Simulation summary

GFN1-xTB (tight binding) gives ordered Ga$_{0.25}$Al$_{0.75}$As$_{0.75}$Sb$_{0.25}$ in Ima2 a mean atomic volume of 23 Å³ per atom.

SCAN predicts that GaHg$_{2}$AgS$_{4}$ in Pmn2$_{1}$ has a mean atomic volume of 23 Å³ per atom.

PET-OMAD-S (machine-learned potential) gives CrB-type AlHf a mean atomic volume of 19 Å³ per atom.

SevenNet-l3i5+D3(BJ) (machine-learned potential) gives ordered BiSbSe$_{1.5}$Te$_{1.5}$ in R3m a mean atomic volume of 30 Å³ per atom.

r²SCAN gives zinc-blende gallium phosphide in F-43m a mean atomic volume of 21 Å³ per atom. In the lab, it shows a volume of 20.24 Å³/atom (diffraction).

PBEsol predicts that AuCuBrI in Pmm2 (under 4.5 GPa) has a mean atomic volume of 25 Å³ per atom.

MACE-MPA-0+D3(BJ) (machine-learned potential) predicts that ordered Hf$_{0.25}$Zr$_{0.25}$Ti$_{0.5}$O$_{2}$ in Pm (under uniaxial strain of +1% in the [001] direction) has a mean atomic volume of 19 Å³ per atom.

r²SCAN+D3(BJ) predicts that TaW2ReS8 in P2/m has a mean atomic volume of 18 Å³ per atom.

r²SCAN predicts that Ru$_{3}$TiO$_{8}$ in C2/m has a mean atomic volume of 10 Å³ per atom.

PBEsol gives ordered TiGe$_{0.5}$Si$_{1.5}$ in C2 a mean atomic volume of 14 Å³ per atom.

PBEsol predicts that BeCdNCl in P3m1 has a mean atomic volume of 17 Å³ per atom.

PBE+D3 gives ordered Sn$_{0.5}$Si$_{0.5}$S$_{2}$ in P2 a mean atomic volume of 25 Å³ per atom.

PBE predicts that Fe$_{3}$Ta$_{3}$S$_{8}$ in R-3m has a mean atomic volume of 18 Å³ per atom.

PET-MAD-S 1.6 (machine-learned potential) predicts that NbTa$_{2}$Ti$_{3}$C$_{6}$ in P3m1 (biaxial ε$_{∥}$ = +0.8%, (0001) plane) has a mean atomic volume of 11 Å³ per atom.

MACE-MPA-0 (machine-learned potential) gives Mg2ZnO3 in P-3m1 (-1.2% biaxial strain in the (0001) plane) a mean atomic volume of 10 Å³ per atom.

PBEsol gives RuNbN$_{2}$ in P-6 (under 4.5 GPa) a mean atomic volume of 11 Å³ per atom.